Computed values

WCo$_7$ in Pmm2, +1% biaxial strain in the (100) plane by DFT (PBE) → calculated band gap 0.00 eV
PtN$_6$H$_{12}$O$_4$ in C2/m by r2SCAN+rVV10 (remark: doubtful: the cells may be in different spin or electronic states, so their differences needn't come from the stated change) → calculated band gap 0.27 eV
Au$_4$Cu$_5$Sn$_3$ in P3m1 by PW91 → calculated band gap 0.00 eV
NbSSe, sheet, +4.5% uniaxial strain in its plane, at right angles to a shortest lattice vector, other dimensions held by GFN1-xTB (tight binding) → calculated band gap 0.00 eV
Ti$_3$Co$_3$Ge$_2$Si in P$\bar{6}$ by DFT (PBE) → calculated band gap 0.00 eV
FeOCl in P2/c, -1% uniaxial strain along [100] by rev-vdW-DF2 (remark: doubtful: the gap is so narrow that the bands may be crossed or inverted) → calculated band gap 0.11 eV [experimental value: unstrained FeOCl (Pmmn): band gap = 1.9 eV]
SnBi$_2$Te$_4$ in I$\bar{4}$m2, on the lattice of GeBi2Te4 by HSEsol → calculated band gap 0.00 eV
Sr2SeSO2 in Cc, #9 by HSE06@PBE → calculated band gap 2.33 eV
2H-SnS2 in P-3m1, -3% uniaxial strain along [11-20] by DFT-LDA → calculated band gap 1.01 eV [experimental value: unstrained SnS2 (CdI2 type, berndtite, P-3m1): band gap = 2.2 eV]
MgSnO$_2$ in P4mm by GW (G0W0@PBE) → calculated band gap 2.65 eV
AgAu$_2$N in P4/mmm by HSE06 hybrid DFT → calculated band gap 0.63 eV
Ta$_2$CuAl in Pmmm by DFT (PBE) → calculated band gap 0.00 eV
Nb$_4$TiCN$_4$ in R3m by r2SCAN meta-GGA → calculated band gap 0.00 eV
LiAgTa$_2$O$_6$ in R3 by PBE+U → calculated band gap 2.21 eV
Ga$_5$As$_2$Sb$_3$ in R3m, +1.5% uniaxial strain along [0001] by PBE+D3 → calculated band gap 0.00 eV
SnGeO$_4$ in Cmmm, +1.5% shear strain between [010] and [001] by DFT (PBE) → calculated band gap 0.63 eV
BaPCl in Cc, -2% biaxial strain in the (001) plane by HSE06@PBE → calculated band gap 1.62 eV
SnO$_2$ in Pbcn, on the lattice of PbO2 by HSE06 hybrid DFT → calculated band gap 1.30 eV [experimental value: SnO2 (Pbcn): band gap = 3.74 eV (film, optical transmission)]
CdGa$_2$SnO$_6$ in P$\bar{3}$m1 by HSE06 hybrid DFT → calculated band gap 0.66 eV
polar orthorhombic ZrO$_2$ by AM05 → calculated band gap 3.76 eV [experimental value: ZrO2 (P21/c): band gap = 5.5 eV]
BaPb in Cmcm by DFT (PBEsol) → calculated band gap 0.00 eV
BiSeCl in Pnma by PBE0@PBE → calculated band gap 3.00 eV
SnPtS$_4$ in P2/m, on the lattice of TiPtS4 by HSE06 hybrid DFT → calculated band gap 1.88 eV
BaTiO$_3$ in C222$_1$, +0.8% biaxial strain in the (001) plane by DFT (PBE) → calculated band gap 1.99 eV [experimental value: BaTiO3 (P4mm): band gap = 3.1 eV (undoped, approximate)]
IrAgCu in P3m1, on the lattice of CoAgCu by RPBE → calculated band gap 0.00 eV
HgZn$_5$Se$_6$ in Pm, +2% biaxial strain in the (001) plane by HSE06@PBE → calculated band gap 1.56 eV
CuZn5O6 in P3m1, +2.25% shear strain between [11-20] and [0001] by WC → calculated band gap 0.00 eV
LuF$_3$ in P$\bar{3}$m1, at 12 GPa by HSE06@PBE → calculated band gap 10.13 eV
Y$_2$GaInN$_4$ in R3m, on the lattice of Y2ScInN4 by rVV10 → calculated band gap 1.06 eV
Pb$_3$HfTi$_2$O$_9$ in Cmmm, at 2 GPa by HSEsol → calculated band gap 3.22 eV
Li2DyIn in Fm-3m, #225 by DFT-LDA → calculated band gap 0.00 eV
TiMoN$_2$ in P$\bar{6}$m2, -0.5% biaxial strain in the (0001) plane by r2SCAN meta-GGA → calculated band gap 0.00 eV